Calculated properties

At the HSE03 level, GeC5 (P3m1) shows a calculated band gap of 1.69 eV.
Experimentally, Ba2In2O5 (Ima2) has an optical gap of 2.94 eV (at an unstated temperature, by diffuse reflectance spectroscopy, on a polycrystal). At the DFT-LDA level, orthorhombic Ba2In2O5 shows a calculated band gap of 0.80 eV.
At the DFT (PBEsol) level, tetragonal Al1 As2 Ga1 (P4/mmm) shows a bulk modulus of 86 GPa.
According to DFT (PBEsol), the tetragonal Al5 As4 P1(1 0 0) surface (I-4) (17.8 Å slab) has an ionization energy of 4.84 eV.
According to HSE06@PBE, the tetragonal La1 Na1 O2(0 0 1) surface (I4_1/amd) (11.4 Å slab) has a calculated smallest direct gap of 3.280 eV.
According to DFT-LDA, a two-dimensional crystal of beta-ZrNCl (2-layer) has a cleavage energy of 0.15 J/m2.
At the r2SCAN meta-GGA level, the ilmenite-type MgTiO3(0001) surface (18.7 Å slab) shows an electron affinity of 1.62 eV.
According to PBE+D3(BJ), orthorhombic Mo1 Se8 W3 (Pmm2) has a lattice constant a of 3.280 Å, a lattice constant b of 12.77 Å and a lattice constant c of 5.683 Å.
As measured, undoped BiSI (Pnma) has a band gap of 1.59 eV. According to r²SCAN+D3(BJ), substitutional Te on the I site in demicheleite-(I) (BiSI) (Pnma) (1 out of 8) has a calculated widest gap near the Fermi level of 1.072 eV and a calculated gap between filled and empty levels of 0.575 eV.
At the PBE+D3(BJ) level, tetragonal Al1 In1 Sb2 (P-4m2) shows a calculated widest gap near the Fermi level of 0.712 eV and a calculated gap between filled and empty levels of 0.712 eV.
According to r2SCAN meta-GGA, monoclinic Al1 As1 Ga1 P1 (Cm) has an energy of mixing from GaAlAs2 and GaAlP2 in the Cm structure of 2.200 meV/atom.
According to DFT (PBEsol), the (100) surface of HfZrO4 (I-4m2) (8.0 Å film) has an ionization energy of 6.77 eV.